MVS run on V3B4 in Immm, orthorhombic finished: calculated energy band gap = 0.00 eV
vdW-DF3-opt2 run on CaScCu2Ga2 in P-3m1 finished: calculated energy band gap = 0.00 eV
HSE run on α-Ti in P6_3/mmc, hexagonal, [11-20] axis strained by +1%, remaining dimensions unchanged finished: calculated energy band gap = 0.00 eV; vs expt.: unstrained Ti (P63/mmc): band gap = 0 eV (a metal, no gap)
HSE run on BiTeF in P6_3mc, hexagonal, (0001) in-plane biaxial strain of +2% finished: calculated energy band gap = 1.71 eV
HSE run on monoclinic Ga2O3, +1% [010] uniaxial strain finished: calculated energy band gap = 4.16 eV; vs expt.: unstrained Ga2O3 (beta, monoclinic, C2/m): band gap = 4.6 eV (powder, 300 K, diffuse reflectance)
PBEsol+DMFT run on TaRh in Pmma, orthorhombic finished: calculated energy band gap = 0.00 eV; vs expt.: TaRh (phase not stated): band gap = 0 eV (a metal, no gap)
HSE03 run on Sc2TiN in Immm, orthorhombic, keeping the Sc2ZrN lattice finished: calculated energy band gap = 0.00 eV
HSE run on TiAlSb in P4/nmm finished: calculated energy band gap = 0.00 eV
HSE run on CrB-type NbB, (010) in-plane biaxial strain of +1.5% finished: calculated energy band gap = 0.00 eV; vs expt.: unstrained NbB (B_f, Cmcm): band gap = 0 eV (a metal, no gap)
LDA run on Sc2AlIn in Fm-3m finished: calculated energy band gap = 0.00 eV
r²SCAN run on MnCo2Ga3 in P4/mmm, tetragonal, (110) in-plane biaxial strain of -1.2% finished: calculated energy band gap = 0.00 eV
HSE run on Cd3ZnSe4 in P-43m, cubic, P = 10 GPa finished: calculated energy band gap = 2.07 eV
r2SCAN+SOC run on La2Pt4ZnAg3 in C222, orthorhombic, (100) in-plane biaxial strain of +2% finished: calculated energy band gap = 0.00 eV
r²SCAN run on HfPt3S8 in P-3m1, trigonal finished: calculated energy band gap = 0.61 eV
vdW-DF-C09 run on HfMoSi in Ima2, orthorhombic finished: calculated energy band gap = 0.00 eV
HISS run on Ga3B4P7 in I-4m2, tetragonal, (100) in-plane biaxial strain of -3% finished: calculated energy band gap = 0.78 eV
HSE run on pyrochlore Lu2V2O7 in Fd-3m, at 12 GPa (remark: doubtful) finished: calculated energy band gap = 2.04 eV
HISS run on BaWN3 in C2/m finished: calculated energy band gap = 2.49 eV
r²SCAN run on VMoF6 in R-3, rhombohedral, [11-20] axis strained by +2.25%, remaining dimensions unchanged finished: calculated energy band gap = 0.52 eV
LDA run on InAl4As2P3 in R3m, rhombohedral finished: calculated energy band gap = 1.19 eV
HSE06+D3 run on Li2TeIBr5 in Cm, monoclinic, [100] axis strained by +2%, remaining dimensions unchanged finished: calculated energy band gap = 2.79 eV
GGA-PBEsol run on RuPdP in P4/nmm, tetragonal, keeping the CoPdP lattice finished: calculated energy band gap = 0.00 eV
HSE06+D3(BJ) run on SO2 in P42/mbc finished: calculated energy band gap = 5.92 eV
HSE run on ZrGa in P4/mmm, tetragonal finished: calculated energy band gap = 0.00 eV